Computed values

| Compound | Symmetry | Method | Remark | Energy of formation [eV per atom] | experimental value |
|---|---|---|---|---|---|
| Sr2Y2AgAuSe2Te4 | Amm2 | r2SCAN+D3(BJ)-ATM | doubtful: it includes the strain energy of another functional's geometry | -1.52 | - |
| Sn4O | #221 | DFT-r2SCAN | - | -0.13 | - |
| NbV3Pt6Zn2 | I4mm | DFT-r2SCAN | - | -0.64 | - |
| Gd6As2PSb3 | #12 | DFT-PBEsol | - | -1.37 | - |
| LaYCu2O6 | #155 | MACE-MPA-0 (machine-learned potential) | - | -2.13 | - |
| HfCl2Br2 | #13 | DFT (LDA) | doubtful: it includes the strain energy of another functional's geometry | -1.88 | - |
| Ba3Ca4O7 | #71 | MACE-MPA-0 (machine-learned potential) | - | -2.74 | - |
| MgAl3O | #221 | TM | - | -0.27 | - |
| SrZnGa2O5 | #5 | DFT-r2SCAN | - | -2.10 | - |
| Au5Li | #123 | r2SCAN+rVV10 | - | -0.16 | - |
| V2W2O11 | #166 | DFT-PBEsol | doubtful: it includes the strain energy of another functional's geometry | -2.13 | - |
| YSc2InN4 | #123 | DFT (LDA) | - | -1.60 | - |
| VTa3 | P4/mmm | DFT-HSE06 | - | 0.06 | - |
| Ti2Ga | #139 | BLYP | doubtful: it includes the strain energy of another functional's geometry | -0.25 | Ti2Ga (P63/mmc): formation enthalpy = -117 kJ/mol (give or take 0.015, by high-temperature direct synthesis calorimetry) |
| rubidium hafnium chloride | #148 | DFT-r2SCAN | - | -2.30 | - |
| PbRhF6 | #148 | DFT-PBEsol | - | -1.84 | - |
| MgLaSn | #139 | DFT-HSE06 | doubtful: it includes the strain energy of another functional's geometry | -0.73 | - |
| Mo2AlRh | Cmmm | MS-PBEl | - | -0.19 | - |
| TiAg2In4 | #123 | DFT (LDA) | - | -0.09 | - |
| In2GaAsP2 | #8 | DFT-PBEsol | - | -0.01 | - |
| Ir4Ni | #166 | DFT-HSE06 | - | 0.05 | - |
| Mg6AgGa2 | #189 | DFT-HSE06 | doubtful: it includes the strain energy of another functional's geometry | -0.15 | - |
| HfWTi2Si4 | Pm | AM05 | - | -0.66 | - |
| Hf2VS3Te3 | P3m1 | DFT (LDA) | doubtful: it includes the strain energy of another functional's geometry | -0.96 | - |